We ran HSE06 hybrid DFT on tetragonal HgPbCdMgSe4 (space group I-4) (pressure: 6 GPa) and found that its cell length a is 6.068 Å, its c-axis lattice parameter is 12.08 Å, its density ρ is 6.426 g/cm3, its nearest-neighbor distance averaged over all atoms is 2.560 Å, its shortest Se–neighbor distance in the first coordination shell is 2.489 Å and its largest Se–ligand distance in the first coordination shell is 2.845 Å. We ran r2SCAN meta-GGA on orthorhombic palladium monogermanide (under biaxial strain of -1.2% in the (001) plane) and found that its cell length a is 5.684 Å, its b lattice parameter is 3.540 Å, its c-axis lattice parameter is 6.351 Å, its density ρ is 9.308 g/cm3, its nearest-neighbor distance averaged over all atoms is 2.486 Å and its shortest Pd–neighbor distance in the first coordination shell is 2.486 Å. In the lab, PdGe (Pnma) shows a = 5.782, b = 3.481, c = 6.259 Å (diffraction, on the paper's own axes).